Calculated properties

| compound | space group | observed | theory | result |
|---|---|---|---|---|
| Hf3Ni4Si4 | Immm, #71 | - | Ziman's formula (on r2SCAN's electron-phonon coupling, with PBEsol's spin-orbit correction) | phonon-limited TCR at 300 K 0.386 % per K |
| Zr2CdTl | P4/mmm, #123 | - | r2SCAN meta-GGA | bulk modulus K 99 GPa |
| CaMg2H6 | P4/mmm | - | r2SCAN+rVV10 | net spin moment 0.00 μ_B/atom |
| orthorhombic LaFeO3 | Pnma | volume = 12.14 Å³/atom (275 K, diffraction) | r2SCAN+U | volume 12.2 Å³/atom |
| α-magnesium sulfate | - | volume = 11.03 Å³/atom (300 K, diffraction) | r2SCAN+U+rVV10 | volume 10.8 Å³/atom |
| Hg4ZnS5 | R3m, #160 | - | r2SCAN meta-GGA | bulk modulus K 61 GPa |
| CuMg5O6 | C2/m, #12 | - | Boltzmann equation in the hybrid HSE06 | HSE06-BTE average phonon linewidth normalized by frequency at 300 K 1.44 % |
| SrPd6Sn4 | P-6m2, #187 | - | r2SCAN+rVV10 | net spin moment 0.00 μ_B/atom |